Computed values

* VIrSi [F-43m]: PBEsol Poisson's ratio from the Hill-averaged bulk and shear moduli 0.333, polycrystalline longitudinal sound velocity 5.793 km/s, isotropic aggregate V_S 2.898 km/s, θ_D^el 388.9 K
* RuO2 [Pa-3]: LDA Poisson's ratio from the Hill-averaged bulk and shear moduli 0.283, polycrystalline longitudinal sound velocity 8.374 km/s, isotropic aggregate V_S 4.607 km/s, θ_D^el 732.4 K [experimental value: RuO2 (P42/mnm): Debye temperature = 587 K (single crystal, calorimetric, T^3 term of specific heat)]
* rock-salt SrO [Fm-3m]: r²SCAN+D3(BJ) Poisson's ratio from the Hill-averaged bulk and shear moduli 0.237, polycrystalline longitudinal sound velocity 5.949 km/s, isotropic aggregate V_S 3.492 km/s, θ_D^el 447.7 K [experimental value: Poisson's ratio = 0.21 (cubic, 293 K, polycrystal average from single-crystal data), longitudinal speed of sound = 5.674 km/s (rock salt, single crystal, 300 K, Hill average from single-crystal constants, ultrasonic pulse), transverse speed of sound = 3.49 km/s (240 K, Hill average of single-crystal elastic constants), Debye temperature = 437.8 K (rock salt, 298 K, from elastic constants, Hill average of single-crystal elastic constants, ultrasonic pulse)]
* GeHf5N8 [F-43m]: PBEsol Poisson's ratio from the Hill-averaged bulk and shear moduli 0.294, polycrystalline longitudinal sound velocity 6.028 km/s, isotropic aggregate V_S 3.254 km/s, θ_D^el 466.3 K
* pyrite-type ZnSe₂ [Pa3̄, #205]: PBE+D3(BJ) Poisson's ratio from the Hill-averaged bulk and shear moduli 0.298, polycrystalline longitudinal sound velocity 4.252 km/s, isotropic aggregate V_S 2.282 km/s, θ_D^el 277.6 K
* NbFeSb [F-43m]: WC Poisson's ratio from the Hill-averaged bulk and shear moduli 0.296, polycrystalline longitudinal sound velocity 5.804 km/s, isotropic aggregate V_S 3.123 km/s, θ_D^el 403.5 K [experimental value: Debye temperature = 375 K (polycrystal, calorimetric, C/T vs T² fit below 11 K)]
* La₃InC [Pm3̄m, #221]: PBEsol Poisson's ratio from the Hill-averaged bulk and shear moduli 0.243, polycrystalline longitudinal sound velocity 4.233 km/s, isotropic aggregate V_S 2.465 km/s, θ_D^el 268.3 K
* rocksalt TiC: PBE Poisson's ratio from the Hill-averaged bulk and shear moduli 0.214, polycrystalline longitudinal sound velocity 10.05 km/s, isotropic aggregate V_S 6.063 km/s, θ_D^el 920.6 K [experimental value: Poisson's ratio = 0.188 (298 K), longitudinal speed of sound = 10.12 km/s (ceramic, ultrasonic pulse-echo), transverse speed of sound = 6.1 km/s (ceramic, 96% dense, pulse-echo ultrasonic), Debye temperature = 916 K (single crystal)]
* Pb₄C₃Ge [P4̄3m, #215]: PBE+D3(BJ) Poisson's ratio from the Hill-averaged bulk and shear moduli 0.255, polycrystalline longitudinal sound velocity 3.515 km/s, isotropic aggregate V_S 2.016 km/s, θ_D^el 236.5 K
* cubic PbTiO3 [Pm-3m]: vdW-DF2 Poisson's ratio from the Hill-averaged bulk and shear moduli 0.273, polycrystalline longitudinal sound velocity 5.942 km/s, isotropic aggregate V_S 3.320 km/s, θ_D^el 465.7 K [experimental value: PbTiO3 (perovskite, P4mm): Poisson's ratio = 0.2 (ceramic, approximate); PbTiO3 (P4mm): Debye temperature = 337 K (polycrystal, calorimetric, specific heat)]
* KLaTi₂O₆ [Fm3̄m, #225]: r2SCAN Poisson's ratio from the Hill-averaged bulk and shear moduli 0.251, polycrystalline longitudinal sound velocity 8.269 km/s, isotropic aggregate V_S 4.770 km/s, θ_D^el 691.1 K
* TcO3 [Pm-3m]: PBEsol Poisson's ratio from the Hill-averaged bulk and shear moduli 0.274, polycrystalline longitudinal sound velocity 9.153 km/s, isotropic aggregate V_S 5.106 km/s, θ_D^el 722.2 K
* rocksalt ScP: r2SCAN Poisson's ratio from the Hill-averaged bulk and shear moduli 0.221, polycrystalline longitudinal sound velocity 7.653 km/s, isotropic aggregate V_S 4.580 km/s, θ_D^el 567.4 K
* GaAlO3 [Pm-3m], on the lattice of InAlO3: LDA Poisson's ratio from the Hill-averaged bulk and shear moduli 0.319, polycrystalline longitudinal sound velocity 7.046 km/s, isotropic aggregate V_S 3.630 km/s, θ_D^el 568.5 K
* TlBr [Fm-3m], on the lattice of TlI: rSCAN Poisson's ratio from the Hill-averaged bulk and shear moduli 0.239, polycrystalline longitudinal sound velocity 1.601 km/s, isotropic aggregate V_S 0.937 km/s, θ_D^el 87.88 K [experimental value: unstrained TlBr (CsCl type, Pm-3m): longitudinal speed of sound = 2.133 km/s (single crystal, 293 K, Hill average of single-crystal constants, ultrasonic pulse), transverse speed of sound = 1.096 km/s (single crystal, 298 K, Hill average of single-crystal constants, ultrasonic pulse); unstrained TlBr (Pm-3m): Poisson's ratio = 0.32; unstrained TlBr (cubic, Pm-3m): Debye temperature = 116 K (single crystal)]
* cubic SrTiO₃ [Pm3̄m, #221]: r2SCAN Poisson's ratio from the Hill-averaged bulk and shear moduli 0.234, polycrystalline longitudinal sound velocity 8.304 km/s, isotropic aggregate V_S 4.896 km/s, θ_D^el 705.8 K [experimental value: Poisson's ratio = 0.23, longitudinal speed of sound = 8.029 km/s (perovskite, 298 K, Hill average of single-crystal elastic constants, ultrasonic pulse), transverse speed of sound = 4.778 km/s (perovskite, 298 K, Hill average of single-crystal elastic constants, ultrasonic pulse), Debye temperature = 515 K (from heat capacity below 9 K, on a single crystal)]
* SnS2 [I-42d]: PBEsol (remark: doubtful) Poisson's ratio from the Hill-averaged bulk and shear moduli 0.254
* B2 RhAl: LDA Poisson's ratio from the Hill-averaged bulk and shear moduli 0.301, polycrystalline longitudinal sound velocity 6.582 km/s, isotropic aggregate V_S 3.514 km/s, θ_D^el 499.0 K
* YGa₃ [Pm3̄m, #221]: LDA Poisson's ratio from the Hill-averaged bulk and shear moduli 0.263, polycrystalline longitudinal sound velocity 4.550 km/s, isotropic aggregate V_S 2.580 km/s, θ_D^el 325.3 K
* AuCu3-type YTl3 [Pm-3m]: PBE Poisson's ratio from the Hill-averaged bulk and shear moduli 0.348, polycrystalline longitudinal sound velocity 2.517 km/s, isotropic aggregate V_S 1.215 km/s, θ_D^el 135.1 K
* IrO₂ [Pa3̄, #205]: PBEsol Poisson's ratio from the Hill-averaged bulk and shear moduli 0.297, polycrystalline longitudinal sound velocity 6.412 km/s, isotropic aggregate V_S 3.443 km/s, θ_D^el 538.9 K
* perovskite SrMoO₃ [Pm3̄m, #221], lattice fixed to that of BaMoO₃: PBE Poisson's ratio from the Hill-averaged bulk and shear moduli 0.296, polycrystalline longitudinal sound velocity 6.424 km/s, isotropic aggregate V_S 3.455 km/s, θ_D^el 483.0 K [experimental value: unstrained SrMoO3 (Pm-3m): Debye temperature = 510 K (polycrystal, 89% dense, from elastic constants, ultrasonic pulse-echo sound speeds)]
* FeGa₄ [Im3̄m, #229]: PET-OMat-S (machine-learned potential) Poisson's ratio from the Hill-averaged bulk and shear moduli 0.281, polycrystalline longitudinal sound velocity 4.797 km/s, isotropic aggregate V_S 2.645 km/s, θ_D^el 339.3 K
* SnCl₄ [P4̄3m, #215]: r²SCAN+D3(BJ) Poisson's ratio from the Hill-averaged bulk and shear moduli 0.218
* NaSbF₆ [Fm3̄m, #225]: PBE Poisson's ratio from the Hill-averaged bulk and shear moduli 0.346, polycrystalline longitudinal sound velocity 3.588 km/s, isotropic aggregate V_S 1.741 km/s, θ_D^el 217.6 K
* RbPbBr₃ [Pm3̄m, #221], under 2 GPa: PW91 Poisson's ratio from the Hill-averaged bulk and shear moduli 0.356
* rocksalt NaCl: revPBE Poisson's ratio from the Hill-averaged bulk and shear moduli 0.239, polycrystalline longitudinal sound velocity 4.316 km/s, isotropic aggregate V_S 2.527 km/s, θ_D^el 286.5 K [experimental value: Poisson's ratio = 0.25 (298 K), longitudinal speed of sound = 4550 m/s (halite), transverse speed of sound = 2.58 km/s (298 K, isotropic medium value), Debye temperature = 280 K (calorimetric, Debye fit near T = 0.3 theta)]
* Hf3ZrN4 [Pm-3m]: PBE Poisson's ratio from the Hill-averaged bulk and shear moduli 0.256, polycrystalline longitudinal sound velocity 6.263 km/s, isotropic aggregate V_S 3.585 km/s, θ_D^el 520.6 K
* pyrite-type GeO₂: r2SCAN Poisson's ratio from the Hill-averaged bulk and shear moduli 0.247, polycrystalline longitudinal sound velocity 8.704 km/s, isotropic aggregate V_S 5.044 km/s, θ_D^el 812.9 K [experimental value: GeO2 (amorphous): Poisson's ratio = 0.192; GeO2 (rutile, P42/mnm): longitudinal speed of sound = 8.56 km/s (298 K), transverse speed of sound = 4.9 km/s (298 K); GeO2 (tetragonal, P42/mnm): Debye temperature = 870 K]
* zinc-blende CdTe [F-43m], on the lattice of HgTe: PBE Poisson's ratio from the Hill-averaged bulk and shear moduli 0.318, polycrystalline longitudinal sound velocity 3.058 km/s, isotropic aggregate V_S 1.581 km/s, θ_D^el 158.1 K [experimental value: unstrained CdTe (cubic, F-43m): Debye temperature = 162 K (300 K); unstrained CdTe (zincblende, F-43m): Poisson's ratio = 0.41, longitudinal speed of sound = 3.35 km/s, transverse speed of sound = 1.7 km/s (300 K)]
* CaLaTa2O6 [Fm-3m]: PBE Poisson's ratio from the Hill-averaged bulk and shear moduli 0.419
* zincblende CdSe [F4̄3m, #216]: PBE+D3(BJ) Poisson's ratio from the Hill-averaged bulk and shear moduli 0.376, polycrystalline longitudinal sound velocity 3.516 km/s, isotropic aggregate V_S 1.569 km/s, θ_D^el 172.2 K [experimental value: CdSe (P63mc): Poisson's ratio = 0.37, longitudinal speed of sound = 3.86 km/s (300 K), transverse speed of sound = 1.54 km/s (300 K), Debye temperature = 181.7 K (at 0 K)]